DFT results

r²SCAN gives TaMo₇ [C2/m] (at 4 gigapascals) a volume of 15.7 Å3/atom.
PBEsol gives KMnSe2 [R3m] (remark: not the ground state) a volume of 23.4 Å3/atom.
PET-OMAD-S (machine-learned potential) gives ZB InP a volume of 25.4 Å3/atom. As measured, it has a volume of 25.03 Å³/atom (diffraction).
PBEsol predicts that wurtzite HgTe [P6₃mc] has a volume of 34.8 Å3/atom. In experiments on HgTe (F-43m), the volume is 34.01 Å³/atom (diffraction).
MACE-MPA-0 (machine-learned potential) gives InGaP2 [P3m1] (-0.8% biaxial strain in the (0001) plane) a volume of 23.6 Å3/atom.
LDA gives Fe₂GaAs [P2₁] (ε_biax = +2% in the (001) plane) a volume of 12.1 Å3/atom.
GFN1-xTB (tight binding) predicts that WMoS₄ [P3̄m1] (ε_biax = -0.5% in the (0001) plane) (remark: doubtful: it relaxed to a cell whose proportions differ from the given one's by over 8%) has a volume of 17.1 Å3/atom.
EAM (force field) gives PtAg₆CuAl₈ [Pmmm] (remark: doubtful: it relaxed to a cell whose proportions differ from the given one's by over 8%) a volume of 16.2 Å3/atom.
GFN1-xTB (tight binding) gives WCo₂Ni₂Si₇ [R3m] (ε_biax = -0.5% in the (0001) plane) (remark: doubtful: it relaxed to a cell whose proportions differ from the given one's by over 8%) a volume of 15.4 Å3/atom.
PBE predicts that WZ AlAs (uniaxial strain ∥ [11̄00]: -0.75%) has a volume of 23.5 Å3/atom. As measured, unstrained AlAs (F-43m) has a volume of 22.67 Å³/atom (diffraction).
EAM (force field) predicts that TaW₇ [P2/m] (uniaxial strain ∥ [001]: -0.75%) has a volume of 16.0 Å3/atom.
SCAN predicts that LiAgB₂Si₂ [P3̄m1] (at 6 gigapascals) has a volume of 12.6 Å3/atom.